DFT results

DFT (LDA) run on rhodium germanide(11-20) surface in P63mc, 3.7 Å film finished: E_vac − EF = 5.1 eV
DFT-PBEsol run on GePt2Si, thin film exposing the (010) face, about 12 Å thick (on the ordered crystal's own axes) finished: E_vac − EF = 4.7 eV
DFT-PBE run on LaY in P-6m2, (11-20) surface, 10.7 Å film finished: E_vac − EF = 2.9 eV
DFT-PBEsol run on intermetallic HfNi, thin film exposing the (001) face, about 8 Å thick, with Zr for the outermost Hf finished: E_vac − EF = 4.0 eV
DFT-r2SCAN run on LaAu2 in P6/mmm, (10-11) surface, 8.1 Å film finished: E_vac − EF = 3.3 eV
DFT-PBE run on PtGa, (001) film, about 8 Å thick, with Al for the outermost Pt (remark: doubtful) finished: E_vac − EF = 4.0 eV
DFT-PBEsol run on L10 CuNi(110) surface, 7.0 Å film finished: E_vac − EF = 4.9 eV
DFT-PBEsol run on hafnium tin selenide (HfSnSe4) in I41/a, (001) slab, 6.9 Å film finished: E_vac − EF = 5.9 eV
revPBE run on FeNiI4, Te substituting for I (next to 3 Ni) in a sheet, 4.17% Te finished: E_vac − EF = 4.7 eV
DFT-r2SCAN run on Ta, (111) film, about 10 Å thick, with Fe for the outermost Ta (remark: doubtful) finished: E_vac − EF = 4.1 eV
DFT-r2SCAN run on intermetallic AuPdSn2, thin film exposing the (11-20) face, about 8 Å thick, with In for the outermost Sn finished: E_vac − EF = 4.2 eV
DFT-PBE run on anti-CdI2-type Ti2O in P-3m1, (11-20) surface, 4.4 Å film finished: E_vac − EF = 3.2 eV
PBEsol+D3(BJ) run on As in Cmce, sheet, 5 layers finished: E_vac − EF = 4.4 eV; vs measured: As (R-3m): work function = 3.75 eV (polycrystal, not well substantiated, photoelectric)
DFT-PBEsol run on ruthenium germanide (RuGe) in Pm-3m, (110) slab, 12.7 Å film finished: E_vac − EF = 5.0 eV
r2SCAN+D3(BJ)-ATM run on titanium zirconium carbide (TiZrC2) in P4/mmm, (110) slab, 15.9 Å film finished: E_vac − EF = 4.1 eV
r2SCAN+D3(BJ)-ATM run on 2H-TaS2 in P63/mmc, sheet, 2 layers finished: E_vac − EF = 6.1 eV; vs measured: TaS2 (P63/mmc): work function = 5.6 eV
DFT-PBE run on beta-Sn in I41/amd, (101) surface, 14.2 Å film finished: E_vac − EF = 3.9 eV; vs measured: Sn (I41/amd): work function = 4.35 eV
DFT (LDA) run on intermetallic Ni2Cu3(100) surface in C2/m, 3.6 Å film finished: E_vac − EF = 5.1 eV
DFT-PBEsol run on Ni3Sn in Pmmn, (100) surface, 8.4 Å film finished: E_vac − EF = 4.9 eV
RPBE run on intermetallic VPtNi(010) surface in Imm2, 9.1 Å film finished: E_vac − EF = 4.1 eV
WC run on MgCdZn2O4 in Amm2, (010) surface, 3.9 Å film finished: E_vac − EF = 5.6 eV
DFT-r2SCAN run on chromium niobium carbide (CrNbC2) in P-6m2, (11-20) slab, 4.4 Å film (remark: doubtful) finished: E_vac − EF = 4.0 eV
DFT-r2SCAN run on intermetallic NiAl2(001) surface in Immm, 12.0 Å film finished: E_vac − EF = 4.1 eV
DFT-PBE run on ruthenium nickel silicide (RuNi2Si6) in Immm, (110) slab, 6.3 Å film finished: E_vac − EF = 5.0 eV